DFT results

| Formula | Space group | Case | measured | Functional | Formation energy [eV/atom] |
|---|---|---|---|---|---|
| magnesium selenide | I4̄3m | - | MgSe (phase not stated): formation enthalpy -272.9 kJ/mol | r²SCAN+rVV10 | -1.30 |
| KNb2O5 | P21/m | - | - | r2SCAN | -2.73 |
| Li₅Sn | Immm | - | - | r2SCAN | -0.31 |
| DyOCl | R-3m | - | DyOCl (P4/nmm): formation enthalpy -986.2 kJ/mol (powder, average of published experimental values) | r²SCAN+rVV10 | -3.54 |
| CoRuF₈ | P1̄ | - | - | r2SCAN | -1.98 |
| AcIrSi₃ | I4mm | - | - | r2SCAN | -0.82 |
| UPt2Ge2 | P4/nmm | - | - | r2SCAN | -0.75 |
| FeV₂Se₄ | C2/m | - | - | r2SCAN | -0.80 |
| CaPtO₃ | R3̄ | - | - | r²SCAN+U | -1.81 |
| ZnAl₂TiN₄ | P3m1 | - | - | r2SCAN | -1.32 |
| monoclinic terbium orthoniobate | - | - | - | r2SCAN | -3.48 |
| BaBeTiO4 | Cm | - | - | r2SCAN | -3.21 |
| beryllium carbonate | R3̄c | - | BeCO3 (phase not stated): formation enthalpy -1025.1 kJ/mol (298.15 K) | HSE06 | -1.70 |
| Cs₂YGaBr₆ | R3̄ | - | - | r²SCAN+rVV10 | -1.82 |
| CsTl2AlF6 | I4/mmm | - | - | r2SCAN | -2.91 |
| BaYCuSe₃ | Cmcm | - | - | HSE06 | -1.83 |
| KNa₂Zn₃Sb₃ | P6̄m2 | - | - | HSEsol | -0.37 |
| YPaPt2 | Pmc21 | - | - | r2SCAN | -1.19 |
| NiGeTe | P2₁/c | no spin | - | r2SCAN | -0.17 |
| Li₃Cr₃TiO₈ | R3̄m | - | - | r2SCAN | -2.57 |
| NaRa2IO6 | R-3m | - | - | r2SCAN | -1.93 |
| copper germanium selenide | P3 | - | Cu2GeSe3 (Cc): formation enthalpy -173.9 kJ/mol (powder, 298 K, EMF with a solid Cu+ electrolyte) | r2SCAN | -0.21 |
| Na2NbPdAs2 | Pccm | - | - | r2SCAN | -0.59 |
| NaAuSO₄ | C2/c | - | - | r2SCAN | -1.31 |